First-principles data

1. Ni4SeTe3 in P-3m1, P-3m1 order with 25% unlike pairs: optB86b-vdW (remark: doubtful: it includes the strain energy of another functional's geometry) formation enthalpy -0.19 eV atom⁻¹
2. Si2GeO6 in C2: MACE-MPA-0+D3(BJ) (machine-learned potential) formation enthalpy -2.60 eV atom⁻¹
3. ZrSi3C2Ge2 in P3m1: r2SCAN (remark: doubtful: it includes the strain energy of another functional's geometry) formation enthalpy 0.14 eV atom⁻¹
4. CuS2 (copper disulphide) in Pa-3, started as P21: SevenNet-l3i5 (machine-learned potential) (remark: doubtful: it includes the strain energy of another functional's geometry) formation enthalpy -0.10 eV atom⁻¹
5. CdZn3O4 in Cm: PBEsol formation enthalpy -1.34 eV atom⁻¹
6. MoTaW2 in P4/mmm: SevenNet-0 (machine-learned potential) formation enthalpy -0.17 eV atom⁻¹
7. TiNbRu4RhAl3 in Amm2: PET-OMat-S (machine-learned potential) formation enthalpy -0.69 eV atom⁻¹
8. Hf2ZrTi2N5 in I4/mmm: rSCAN (remark: doubtful: it includes the strain energy of another functional's geometry) formation enthalpy -1.97 eV atom⁻¹
9. Ge4ScBi3Te10 in Pm: r2SCAN formation enthalpy -0.28 eV atom⁻¹
10. TiTaFe2 in Fm-3m: PW91 (remark: doubtful: it includes the strain energy of another functional's geometry) formation enthalpy -0.28 eV atom⁻¹
11. AlMoN2 in P63/mmc: PET-OMat-S (machine-learned potential) formation enthalpy -0.55 eV atom⁻¹
12. KCNS in Pbcm: vdW-DF formation enthalpy -0.66 eV atom⁻¹; vs experiment: formation enthalpy = -203.4 kJ/mol (298 K)
13. TaMoN2 in P-3m1: PBEsol formation enthalpy -0.89 eV atom⁻¹
14. VBC in P-6m2: PBEsol formation enthalpy -0.20 eV atom⁻¹
15. PdAl2Si2 in P-3m1: r2SCAN (remark: doubtful: it includes the strain energy of another functional's geometry) formation enthalpy -0.01 eV atom⁻¹
16. TaW2Mo3N6 in P3m1: PET-OMAD-S (machine-learned potential) formation enthalpy -0.36 eV atom⁻¹
17. Al6N5P in P3m1: LDA (remark: doubtful: it includes the strain energy of another functional's geometry) formation enthalpy -1.34 eV atom⁻¹
18. ZnSnO2 in P-6m2: rev-vdW-DF2 formation enthalpy -1.21 eV atom⁻¹
19. CuPt-ordered InGaSb2 in R3m: PET-MAD-S 1.6 (machine-learned potential) formation enthalpy -0.21 eV atom⁻¹
20. TiZrO4 in Cmmm: r2SCAN (remark: doubtful: it includes the strain energy of another functional's geometry) formation enthalpy -3.50 eV atom⁻¹; vs experiment: TiZrO4 (alloy, Pbcn): formation enthalpy = -2024 kJ/mol (298.15 K, oxide-melt solution calorimetry)
21. ZrV2N3 in Immm: PBEsol formation enthalpy -1.37 eV atom⁻¹
22. MgSn5O6 in P4mm: revPBE+D3 (remark: doubtful: it includes the strain energy of another functional's geometry) formation enthalpy -1.35 eV atom⁻¹
23. Rb2InGaSe4 in I-42m: PET-OMat-S (machine-learned potential) formation enthalpy -0.91 eV atom⁻¹
24. V3CrO8 in Immm: LDA (remark: doubtful: it includes the strain energy of another functional's geometry) formation enthalpy -2.79 eV atom⁻¹